Task: estimate the HSEsol result for Mn5Si3O12 in Ia-3d, cubic.
Answer: total magnetic moment per atom 1.1 Bohr magnetons per atom

Q: What does revTPSS give for Ti2AlC MAX phase in P63/mmc, hexagonal?
A: The total magnetic moment per atom is 0.0 Bohr magnetons per atom.

Task: estimate the DFT (PBEsol) result for CrF2 in P21/c, monoclinic (remark: in its own antiferromagnetic order).
Answer: total magnetic moment per atom 0.0 Bohr magnetons per atom

Task: estimate the optB86b-vdW result for NbFeSb in F-43m, cubic.
Answer: total magnetic moment per atom 0.0 Bohr magnetons per atom

Q: What does rev-vdW-DF2 give for L12 CoPt3?
A: The total magnetic moment per atom is 0.7 Bohr magnetons per atom.
In the lab, it shows a saturation moment per atom of 0.61 μB.

Q: What does revPBE+D3 give for K2EuGeSe5 in P21/c, monoclinic (remark: in its own antiferromagnetic order)?
A: The total magnetic moment per atom is 0.0 Bohr magnetons per atom.

Task: estimate the DFT (PBEsol) result for Cs2KMnF6 in Fm-3m.
Answer: total magnetic moment per atom 0.4 Bohr magnetons per atom

Q: What does rev-vdW-DF2 give for rock-salt CeS (remark: in its own antiferromagnetic order)?
A: The total magnetic moment per atom is 0.0 Bohr magnetons per atom.

Task: estimate the BLYP result for α-GdC2 (remark: in its own antiferromagnetic order).
Answer: total magnetic moment per atom 0.0 Bohr magnetons per atom

Q: What does MS2 give for FeB-type LaSi?
A: The total magnetic moment per atom is 0.0 Bohr magnetons per atom.

Task: estimate the r²SCAN+rVV10 result for spinel ZnFe2O4 in Fd-3m (remark: in its own antiferromagnetic order).
Answer: total magnetic moment per atom 0.0 Bohr magnetons per atom

Task: estimate the HSE06+D3 result for Zr2Co in I4/mcm, tetragonal (remark: in its own antiferromagnetic order).
Answer: total magnetic moment per atom 0.0 Bohr magnetons per atom

Q: What does vdW-DF3-opt2 give for CuSO4 in Pnma (remark: in its own antiferromagnetic order)?
A: The total magnetic moment per atom is 0.0 Bohr magnetons per atom.

Q: What does rev-vdW-DF2 give for Rb2CuCl4 in Cmce, orthorhombic (remark: in its own antiferromagnetic order)?
A: The total magnetic moment per atom is 0.0 Bohr magnetons per atom.

Task: estimate the vdW-DF2 result for L12 Zr3Al.
Answer: total magnetic moment per atom 0.0 Bohr magnetons per atom

Task: estimate the revPBE+D3 result for L12 ScPt3.
Answer: total magnetic moment per atom 0.0 Bohr magnetons per atom

Task: estimate the DFT (PBE) result for α-Mn2SiO4 (remark: in its own antiferromagnetic order).
Answer: total magnetic moment per atom 0.0 Bohr magnetons per atom

Q: What does vdW-DF2 give for TiRh in P4/mmm?
A: The total magnetic moment per atom is 0.0 Bohr magnetons per atom.

Q: What does BEEF-vdW give for GdIr2 in Fd-3m?
A: The total magnetic moment per atom is 2.3 Bohr magnetons per atom.
Experimentally, it has a net moment of 2.33 μB/atom (roughly, by magnetic measurements).

Task: estimate the MS2 result for L21 Co2FeSi.
Answer: total magnetic moment per atom 1.5 Bohr magnetons per atom
As measured, it has a saturation moment per atom of 1.49 μB.

Q: What does DFT (r2SCAN) give for awaruite (FeNi3)?
A: The total magnetic moment per atom is 1.3 Bohr magnetons per atom.
In the lab, it shows a saturation moment per atom of 1.183 μB (magnetic induction).

Q: What does HSE06+D3 give for YMnO3 in P63cm, hexagonal?
A: The total magnetic moment per atom is 0.3 Bohr magnetons per atom.
Experiment gives YMnO3 (hexagonal, P63cm) a saturation moment per atom of 0.04 μB (in a saturating field, average per Mn over oxygen-deficient strained film on Al2O3 with coexisting ferromagnetic and antiferromagnetic regions, SQUID magnetometry).

Task: estimate the vdW-DF-cx result for Ce3Ga3Ge2O10S3 in P-62c, hexagonal.
Answer: total magnetic moment per atom 0.1 Bohr magnetons per atom

Task: estimate the r²SCAN+D3 result for BaCoF4 in Cmc21, orthorhombic (remark: in its own antiferromagnetic order).
Answer: total magnetic moment per atom 0.0 Bohr magnetons per atom